DFT results

## NaPVO4 in I-4
r²SCAN+D3(BJ) results
remark: doubtful: the run may have ended in a false, metastable or unconverged electronic or spin state
computed band gap: 0.00 eV

## TaNb3AsBi3 in Pmm2, +2.4% uniaxial strain along [010], other dimensions held
hybrid DFT (HSE06) results
computed band gap: 0.00 eV

## ordered In0.5Al0.5P0.5As0.5 in Pmm2, +1.5% uniaxial strain along [001], other dimensions held
hybrid DFT (HSE06) results
computed band gap: 1.55 eV

## V3Zn in P4/mmm
hybrid DFT (HSE06) results
computed band gap: 0.00 eV

## Cd4SSe2Te in I-42m, on the lattice of Hg4SSe2Te
DFT (r2SCAN) results
computed band gap: 1.04 eV

## ordered Mg0.5Cd0.5Se in R3m, on the lattice of MgZnSe2
hybrid DFT (HSE06) results
computed band gap: 2.64 eV

## MgZnO2 in P4/mmm, +3% uniaxial strain along [110], other dimensions held
optB88-vdW results
computed band gap: 1.46 eV
expt.: MgZnO2 (alloy, P63mc): band gap = 4.5 eV (film)

## CoTiO3 in R-3
hybrid DFT (HSE06) results
computed band gap: 3.49 eV
expt.: band gap = 2.28 eV